r2SCAN predicts that CoCu₂Al₄ (C2/m, monoclinic) has a volume of 13.2 Å³/atom.

r2SCAN predicts that PdNi6Si4 (P3m1) has a volume of 12.0 Å³/atom.

r2SCAN gives Cs₄RbKP₂ (P-62m, hexagonal) a volume of 43.0 Å³/atom.

r2SCAN gives galena (PbS) (Fm-3m) a volume of 26.6 Å³/atom. In experiments on PbS (Fm-3m), the volume is 25.91 Å³/atom (150 K, diffraction).

PBEsol gives Hf₂PdSi₂ (P4/mbm, tetragonal) a volume of 16.3 Å³/atom.

PBEsol gives BaTeWO₆ (P3, trigonal) a volume of 16.1 Å³/atom.

r2SCAN predicts that Ir₂NbGe₂ (I4/mmm, tetragonal) has a volume of 16.1 Å³/atom.

r2SCAN gives Ge₆SSe₄Te (Cm, monoclinic) (at 3 GPa) a volume of 22.2 Å³/atom.